{"compound": "face-centered cubic titanium", "observed": "Ti (hexagonal): band gap = 0 eV (a metal, no gap)", "method": "revPBE", "theoretical band-gap energy [eV]": 0.00}
{"compound": "CuSbBr4", "space_group": "P2/m", "system": "at 4 GPa", "method": "HSE03", "theoretical band-gap energy [eV]": 1.34}
{"compound": "ordered In0.5Ga0.5N", "space_group": "Pmn2_1", "method": "GGA-PBE", "harmonic average of the effective mass of holes over crystal directions [mₑ]": 0.136}
{"compound": "orthorhombic palladium monogermanide", "observed": "volume = 15.75 Å³/atom (diffraction)", "method": "GGA-PBEsol", "cell volume per atom [Å³/atom]": 15.8}
{"compound": "ThSi (thorium monosilicide)", "space_group": "P6_3/mmc", "method": "GGA-PBEsol", "lowest ω_opt(Γ) (< 0 if imaginary) [cm^-1]": 44.65}
{"compound": "ordered InP0.75As0.25", "space_group": "R3m", "system": "(0001) biaxial strain, ε = +1%", "method": "GGA-PBEsol", "lattice parameter a [Å]": 4.236, "lattice constant c [Å]": 40.85, "mass density [g/cm3]": 4.921, "average nearest-neighbor distance [Å]": 2.561, "d_min(As–first shell) [Å]": 2.612, "longest As–X distance (X = first-shell neighbor) [Å]": 2.632}
{"compound": "AlFeMg3O6", "space_group": "R3m", "method": "PBE+U", "theoretical lowest unoccupied minus highest occupied band energy on the Brillouin-zone sampling grid (can exceed the band gap, 0 if smaller than 0.1 eV) [eV]": 2.22}
{"compound": "Ge7Si", "space_group": "Cmm2", "system": "+2% biaxial strain in the (001) plane", "method": "GFN1-xTB (tight binding)", "E(ε) − E(0) [meV atom⁻¹]": 7.067, "avg. in-plane stress (+ = tension) [GPa]": 2.361}
{"compound": "BeTa2", "space_group": "I4/mcm", "method": "GGA-PBE", "remark": "doubtful: it includes the strain energy of another functional's geometry", "E_f [eV per atom]": -0.15}
{"compound": "Ti3Sr2BaO9", "space_group": "P-3m1", "system": "(0001) biaxial strain, ε = +1%", "method": "rigid-ion Morse (force field)", "E(ε) − E(0) [meV atom⁻¹]": 2.900, "avg. in-plane stress (+ = tension) [GPa]": 3.662}
{"compound": "Ga2BaH2", "space_group": "P-3m1", "method": "PET-MAD-S 1.6 (machine-learned potential)", "lowest ω_opt(Γ) (< 0 if imaginary) [cm^-1]": 98.66}
{"compound": "AuSn8Sb", "space_group": "C222", "system": "+1.5% biaxial strain in the (001) plane", "method": "PET-OMAD-S (machine-learned potential)", "cell volume per atom [Å³/atom]": 26.8}
{"compound": "CrNbO4 (chromium niobate)", "space_group": "I-4m2", "system": "(110)-plane biaxial strain: +1%, cell clamped out of plane", "method": "r²SCAN", "net magnetic moment μ [μB per atom]": 0.50}
{"compound": "TaWSe2Te2", "space_group": "P3m1", "system": "-0.75% biaxial strain in the (0001) plane", "method": "GGA-PBEsol", "remark": "doubtful", "near-Fermi-level density of states (DOS, window half-width ≈ 0.4 eV) [states/eV per atom]": 0.474}
{"compound": "AlCoIrTi", "space_group": "Pmmm", "method": "LAK", "theoretical band-gap energy [eV]": 0.00}
{"compound": "LaB6 (lanthanum hexaboride)", "space_group": "Pm-3m", "system": "at p = 6 GPa", "method": "LDA", "near-Fermi-level density of states (DOS, window half-width ≈ 0.2 eV) [states/eV per atom]": 0.129}
{"compound": "CdSn5O6", "space_group": "Pmm2", "system": "(001) biaxial strain, ε = -0.5%", "method": "PBE+D3(BJ)", "remark": "doubtful", "near-Fermi-level density of states (DOS, window half-width ≈ 0.4 eV) [states/eV per atom]": 0.129}
{"compound": "NbFeSe4", "space_group": "P-6m2", "system": "(0001) biaxial strain, ε = +2.4%", "method": "rev-vdW-DF2", "lattice strain perpendicular to the (0001) planes [%]": -1.101}
{"compound": "ordered Ti0.5Hf0.5", "space_group": "Pmm2", "system": "uniaxial [100] strain of +1%", "method": "PET-OMat-S (machine-learned potential)", "cell volume per atom [Å³/atom]": 19.9}
{"compound": "GeVCSn", "space_group": "P-4m2", "method": "LDA", "cell volume per atom [Å³/atom]": 17.2}
{"compound": "FeTaO2Se2", "space_group": "P2/m", "method": "PET-OMat-S (machine-learned potential)", "cell volume per atom [Å³/atom]": 16.8}
{"compound": "anatase HfO2", "space_group": "I41/amd", "observed": "HfO2 (monoclinic, P21/c): formation enthalpy = -1144.7 kJ/mol (298 K)", "method": "GGA-PBEsol", "E_f [eV per atom]": -3.60}
{"compound": "rock-salt lead sulfide", "system": "uniaxial [111] strain of +3.6%", "observed": "unstrained PbS (Fm-3m): volume = 25.91 Å³/atom (150 K, diffraction)", "method": "GGA-PBE", "cell volume per atom [Å³/atom]": 27.4}
{"compound": "NiCoGeSi", "space_group": "Pm", "system": "uniaxial [001] strain of +1%", "method": "GGA-PBEsol", "lattice parameter a [Å]": 5.255, "cell parameter along the b axis [Å]": 3.175, "lattice constant c [Å]": 5.894, "mass density [g/cm3]": 7.373, "average nearest-neighbor distance [Å]": 2.285, "d_min(Ge–first shell) [Å]": 2.291}